{"compound": "ordered Ga₀.₅Al₀.₅As", "space_group": "Cm, #8", "system": "+1.6% biaxial strain in the (100) plane, other dimensions held", "method": "PBEsol", "remark": "doubtful", "strain-induced change in total energy [meV per atom]": 6.211}
{"compound": "LiPbAs", "space_group": "P4₂/mmc, #131", "method": "PBE", "volume [Å³/atom]": 28.8}
{"compound": "Al₂TaNbN₄O₂", "space_group": "P1, #1", "method": "LDA", "calculated band gap [eV]": 2.75}
{"compound": "PdNiSi2", "space_group": "P21/m", "system": "+1.5% biaxial strain in the (001) plane", "method": "PBE", "electronic DOS in a window of about ±0.2 eV centered on the Fermi energy [states/eV per atom]": 0.319, "strain-induced change in total energy [meV per atom]": 4.301, "average in-plane stress (tensile positive) [GPa]": 3.301}
{"compound": "Li3PO4", "space_group": "Pnma", "method": "MACE-MPA-0 (machine-learned potential)", "volume [Å³/atom]": 10.3, "measured": "volume 9.85 Å³/atom (diffraction)"}
{"compound": "YZnTlC₂", "space_group": "P4̄m2, #115", "method": "LDA (VWN)", "remark": "doubtful", "electronic DOS in a window of about ±0.2 eV centered on the Fermi energy [states/eV per atom]": 0.419}
{"compound": "BaSr₂Ti₃O₉", "space_group": "P3̄m1, #164", "method": "rigid-ion Morse (force field)", "min. optical phonon freq. at Γ (imag. as negative) [1/cm]": 122.6}
{"compound": "CaNi2P2", "space_group": "I4/mmm", "method": "LAK", "electronic DOS in a window of about ±0.2 eV centered on the Fermi energy [states/eV per atom]": 0.415}
{"compound": "InAl₂Sb₃", "space_group": "P1, #1", "method": "r2SCAN", "remark": "doubtful", "electron effective mass m* [m_e]": 0.19}
{"compound": "CaMg2As2", "space_group": "P-3m1", "method": "WC", "volume [Å³/atom]": 23.2, "measured": "volume 23.26 Å³/atom (diffraction)"}
{"compound": "ZnCdSeTe", "space_group": "Pmm2", "system": "-1% uniaxial strain along [010]", "method": "PBEsol", "maximum distance from Se to its first-shell neighbors [Å]": 2.634, "mean ε_trans [%]": 0.319}
{"compound": "CaCdBr₄", "space_group": "P2/m, #10", "system": "-1.5% uniaxial strain along [001]", "method": "PBE+D3(BJ)", "remark": "without LO-TO splitting", "maximum zone-center phonon frequency (no LO-TO splitting) [1/cm]": 223}
{"compound": "HfTiW4", "space_group": "F-43m", "method": "PBE", "theoretical density [g cm⁻³]": 14.84, "mean distance to the closest neighbouring atom [Å]": 2.822, "length of lattice vector a [Å]": 7.550, "mean Ti-site bond distance (CN = 16) [Å]": 3.165}
{"compound": "Al5P2As3", "space_group": "R3m", "method": "PBEsol", "electron effective mass m* [m_e]": 0.31}
{"compound": "ZnAl₂HfO₆", "space_group": "P3̄m1, #164", "method": "r2SCAN+rVV10", "hole effective mass (harmonic mean over directions) [m_e]": 1.697}
{"compound": "CdGaS₂Cl", "space_group": "P2/m, #10", "method": "r2SCAN", "remark": "doubtful", "hole effective mass (harmonic mean over directions) [m_e]": 0.794}
{"compound": "Mg₂TiGeO₆", "space_group": "R3, #146", "system": "-0.8% biaxial strain in the (10-10) plane", "method": "PBE", "hole effective mass (harmonic mean over directions) [m_e]": 1.647, "strain-induced change in total energy [meV per atom]": 1.296, "average in-plane stress (tensile positive) [GPa]": -2.435}
{"compound": "Zn2SSe", "space_group": "P3m1", "system": "+2.4% biaxial strain in the (0001) plane", "method": "PBEsol", "static k value": 10.2}
{"compound": "Hf2Zr2NbN5", "space_group": "R3m", "method": "PBE", "electronic DOS in a window of about ±0.2 eV centered on the Fermi energy [states/eV per atom]": 0.319}
{"compound": "Al₆NP₅", "space_group": "C222, #21", "method": "SevenNet-0 (machine-learned potential)", "B_0 [GPa]": 100}
{"compound": "TiSe₂", "system": "sheet", "method": "WC", "electronic DOS in a window of about ±0.2 eV centered on the Fermi energy [states/eV per atom]": 0.274}
{"compound": "TiAl₃O₆", "space_group": "R3, #146", "method": "MACE-MPA-0 (machine-learned potential)", "elastic modulus C44 [GPa]": 99.56}
{"compound": "ordered AlP₀.₅As₀.₅", "space_group": "P3m1, #156", "system": "-2.4% uniaxial strain along [0001], other dimensions held", "method": "HSE06@PBE", "calculated minimum direct band gap [eV]": 2.612}
{"compound": "cubic diamond (C)", "system": "+3.6% shear strain between [110] and [001]", "method": "r2SCAN", "strain-induced change in total energy [meV per atom]": 13.48, "shear stress σ_s [GPa]": 21.18}